{"formula": "In3Ga2AsSb4", "sg": "R3m", "case": "-2.25% uniaxial strain along [0001]", "xc": "hybrid DFT (HSE06)", "V/N [Å³/atom]": 30.8}
{"formula": "Co2NiAl3", "sg": "C2/m", "case": "-3% biaxial strain in the (001) plane", "xc": "PET-OMat-S (machine-learned potential)", "V/N [Å³/atom]": 11.9}
{"formula": "NaLa2TaO6", "sg": "P21/c", "xc": "rev-vdW-DF2", "V/N [Å³/atom]": 13.9}
{"formula": "trigonal ordered Ga₀.₈₇₅Al₀.₁₂₅S", "sg": "P3m1, No. 156", "case": "+0.5% uniaxial strain along [11-20]", "xc": "PET-MAD-S 1.6+D3(BJ) (machine-learned potential)", "V/N [Å³/atom]": 21.5}
{"formula": "LiIrS2", "sg": "P-3m1", "xc": "DFT (r2SCAN)", "V/N [Å³/atom]": 15.9}
{"formula": "CsRb2TaTe4", "sg": "I-42m", "xc": "optB88-vdW", "V/N [Å³/atom]": 44.1}
{"formula": "zinc-blende HgTe", "experiment": "volume = 33.70 Å³/atom (diffraction)", "xc": "r2SCAN-L", "V/N [Å³/atom]": 36.4}
{"formula": "cubic Y₆In₂O", "sg": "Fm3̄m, No. 225", "xc": "vdW-DF2", "V/N [Å³/atom]": 26.7}
{"formula": "rhombohedral SrCaBiI", "sg": "R3m, No. 160", "xc": "DFT (PBEsol)", "V/N [Å³/atom]": 36.9}
{"formula": "orthorhombic ordered Mg₀.₅Zn₀.₅S", "sg": "Pmc2₁, No. 26", "xc": "CHGNet 0.3.0 (machine-learned potential)", "V/N [Å³/atom]": 21.7}
{"formula": "ZrPt2S2Te4", "sg": "P3m1", "case": "+2.25% biaxial strain in the (0001) plane", "xc": "DFT (LDA)", "V/N [Å³/atom]": 22.9}
{"formula": "TaIrSi", "sg": "F-43m", "case": "-1.5% uniaxial strain along [111]", "experiment": "unstrained TaIrSi (Pnma): volume = 14.64 Å³/atom (diffraction)", "xc": "DFT (r2SCAN)", "V/N [Å³/atom]": 17.2}
{"formula": "triclinic Cd₂SnSiAsSb₃", "sg": "P1, No. 1", "xc": "hybrid DFT (HSE06)", "V/N [Å³/atom]": 30.8}
{"formula": "orthorhombic Ga₃BNAs₃", "sg": "Amm2, No. 38", "xc": "DFT (r2SCAN)", "V/N [Å³/atom]": 17.3}
{"formula": "trigonal TaVC", "sg": "P31m, No. 157", "xc": "hybrid DFT (HSE06)", "V/N [Å³/atom]": 12.2}
{"formula": "orthorhombic SrCu₃Ag₂", "sg": "Imm2, No. 44", "xc": "DFT (r2SCAN)", "V/N [Å³/atom]": 18.2}
{"formula": "TiF", "sg": "R-3m", "case": "at 1.5 GPa", "xc": "r2SCAN+D3(BJ)", "V/N [Å³/atom]": 12.6}
{"formula": "monoclinic Ga₄TeSeS₂", "sg": "Cm, No. 8", "case": "+1% biaxial strain in the (100) plane", "xc": "rVV10", "V/N [Å³/atom]": 26.3}
{"formula": "orthorhombic BaMo₂O₄", "sg": "Cmcm, No. 63", "xc": "hybrid DFT (HSE06)", "V/N [Å³/atom]": 12.3}
{"formula": "orthorhombic IrNiCu₂", "sg": "Pmm2, No. 25", "xc": "BLYP", "V/N [Å³/atom]": 13.1}
{"formula": "wurtzite AlN", "experiment": "volume = 10.43 Å³/atom (diffraction)", "xc": "DFT (r2SCAN)", "V/N [Å³/atom]": 10.4}
{"formula": "tetragonal TiS₂", "sg": "I4₁/amd, No. 141", "experiment": "TiS2 (C2/m): volume = 39.12 Å³/atom (diffraction)", "xc": "r2SCAN+D3(BJ)-ATM", "V/N [Å³/atom]": 19.6}
{"formula": "HfSe2", "sg": "I-42d", "xc": "DFT (r2SCAN)", "V/N [Å³/atom]": 33.5}
{"formula": "BaSrCuAs2", "sg": "Cmc21", "xc": "DFT (r2SCAN)", "remark": "doubtful: it relaxed to a cell whose proportions differ from the given one's by over 8%", "V/N [Å³/atom]": 29.2}